Computed values

Crystal & Symmetry & System & Method & Volume per atom [Å³ per atom] & experiment \\
\hline
Bi2Sb2S3Te3 & Cm & +2% biaxial strain in the (010) plane & PBE+D3(BJ) & 29.4 & - \\
ordered Zr₀.₇₅Hf₀.₂₅O₂ & P4/mmm, tetragonal & - & LDA & 10.5 & - \\
ordered Sn₀.₂₅Ge₀.₇₅Se₀.₂₅Te₀.₇₅ & Cm, monoclinic & +1% (001) biaxial strain & SevenNet-0 (machine-learned potential) & 28.9 & - \\
MgLiBi & P4/nmm, tetragonal & - & RPBE+D3 & 23.0 & - \\
ordered CdSe₀.₇₅S₀.₂₅ & P4̄3m, cubic & +1% (001) biaxial strain & PBE & 29.0 & - \\
HfNbO₄ & P4̄m2, tetragonal & - & RPBE & 11.4 & - \\
wurtzite GaAs & P63mc & +1.5% biaxial strain in the (0001) plane & PET-OMAD-S (machine-learned potential) & 23.3 & unstrained GaAs (F-43m): volume 22.59 Å³/atom (diffraction) \\
CoFe & Cmmm, orthorhombic & - & optB88-vdW & 11.3 & CoFe (Pm-3m): volume 11.66 Å³/atom (diffraction) \\
Pb3C2Ge & P3m1 & - & MACE-MPA-0 (machine-learned potential) & 22.6 & - \\
trigonal GST147 & - & - & rVV10 & 33.1 & - \\
ordered Sn₀.₅Si₀.₅O₂ & P2, monoclinic & - & SevenNet-0 (machine-learned potential) & 16.0 & - \\
Ge2SnTiO6 & P4/mmm & - & AM05 & 12.2 & - \\
GaIn₂N₃ & P3̄m1, trigonal & - & PET-OMAD-S (machine-learned potential) & 11.5 & - \\
FeCoSi & P3̄m1, trigonal & -1.2% (0001) biaxial strain & PBE & 10.8 & - \\
Li₂Co₂Ta₂O₉ & P3̄c1, trigonal & - & PBE+U & 10.0 & - \\
Ti₃Bi & P6₃/mmc, hexagonal & - & r2SCAN & 18.5 & - \\
FeNi & R3̄m, rhombohedral & - & LDA & 10.3 & FeNi (P4/mmm): volume 11.49 Å³/atom (diffraction) \\
InGa₂P₂Sb & Imm2, orthorhombic & - & PBEsol & 24.3 & - \\
CoNiGeSi & P21/m & -2% biaxial strain in the (010) plane & MACE-MPA-0 (machine-learned potential) & 12.6 & - \\
η2-AlCu & - & - & PET-OMat-S (machine-learned potential) & 14.0 & volume 14.03 Å³/atom (diffraction) \\
InLiO & P4/mmm, tetragonal & - & r2SCAN & 13.3 & - \\
CrMnB₈ & C2/m, monoclinic & +1% (001) biaxial strain & MACE-MPA-0 (machine-learned potential) & 7.6 & - \\
gray selenium (Se) & - & -1.6% (101̄0) biaxial strain & vdW-DF-cx & 24.0 & unstrained Se (P3221): volume 27.10 Å³/atom (diffraction) \\
MgY₄ScOs₂ & R3̄m, rhombohedral & - & PBE & 22.4 & - \\